Calculated properties

Within PBE+rVV10L, Ge2 Sc2 Se5 (P3̄m1) is found to have a heat of formation of -1.01 eV/atom.

Within DFT (PBEsol), the O_N defect in rock-salt aluminum nitride (1 in 16) is found to have a lattice constant a of 4.076 Å, a ⟨d⟩ from the doped site to its 6 NNs of 2.095 Å and a volume change per atom of 2.007 %.

Within HSE06 hybrid DFT, the (112̄0) facet of As2 Ga2 In1 Sb1 (P3m1) (8.6 Å film) is found to have a calculated minimum direct energy gap of 1.448 eV.

L12 MgAg₃ was studied in DFT-LDA (remark: doubtful: it includes the strain energy of another functional's geometry), where its heat of formation equals -0.18 eV/atom.

Within HSE06@PBE, delafossite silver aluminate (R3̄m) is found to have a calculated band-gap energy of 2.64 eV. In experiments on it, the band gap is 3.2 eV (3-layer polytype, powder, diffuse reflectance).

Within DFT (PBEsol), Ga2 In1 N6 Sc3 (C2) (remark: doubtful: it includes the strain energy of another functional's geometry) is found to have an enthalpy of mixing ΔH_mix from the C2 end members ScInN₂ and ScGaN₂ of 12.36 meV per atom.

Within DFT (PBE), SiGeO4 (P21) is found to have a mean atomic volume of 15.8 Å³ per atom.

Nb8C3N3 (C222) was studied in PW91 (remark: doubtful: it includes the strain energy of another functional's geometry), where its heat of formation equals -0.88 eV/atom.

Within DFT (PBEsol), the Se_P defect in ordered Al₀.₅Ga₀.₅P (P4̄m2) (1 in 16) is found to have a lattice constant a of 3.858 Å, a unit-cell edge length c of 5.489 Å, a ⟨d⟩ from the doped site to its 4 NNs of 2.528 Å and a volume change per atom of 0.615 %.

The (001) facet of Al1 W2 (Fmmm) (13.1 Å film) was studied in DFT (PBE), where its work function equals 5.53 eV.

The (100) facet of ordered Ga₀.₈Al₀.₂Sb (Imm2) (8.7 Å film) was studied in DFT (PBEsol), where its E_vac − E_CBM equals 4.04 eV.

Within DFT (PBE), the (110) facet of B2 AlPd (8.6 Å film) is found to have an average DOS within approximately ±0.2 eV of the Fermi level of 0.385 states/eV per atom.

The In_Pb defect in tetragonal lead titanate (25% In) was studied in HSE06 hybrid DFT, where its calculated energy separation between the highest filled and lowest empty states equals 1.023 eV, its net magnetic moment of the simulation cell (spin only) equals 0.999 Bohr magnetons and its maximum site-projected spin moment equals 0.467 Bohr magnetons.

Within DFT (PBEsol), the Oᵢ⁰ defect in tantalum pentoxide (Cmmm) (28-atom cell, Ta-rich) is found to have an E_form of 4.55 eV.

pyrite-type NiAs2 (Pa-3) was studied in PET-OMat-S (machine-learned potential), where its mean atomic volume equals 16.2 Å³ per atom. Measurements on it find a volume of 16.01 Å³/atom (diffraction).

The (001) surface of orthorhombic TiNiSi (Pnma) (10.5 Å film) was studied in DFT-LDA, where its calculated band-gap energy equals 0.00 eV.